DFT results

[DFT-PBE] HfNb4C5 in R-3m, -1.2% biaxial strain in the (0001) plane: E_strain = 6.256 meV atom⁻¹, average of the two in-plane principal stresses (tension taken as positive) = -7.219 GPa
[DFT (LDA)] PbSi5C6 in P3m1: CBM effective mass = 0.43 m_e
[GLLB-SC] GaAlN2 in P3m1: CBM effective mass = 0.27 m_e
[DFT-PBE] quartz-type germanium(IV) oxide (remark: without LO-TO splitting): top zone-centre optical mode = 882 1/cm [lab value: highest zone-centre phonon 960 cm⁻¹ (Raman)]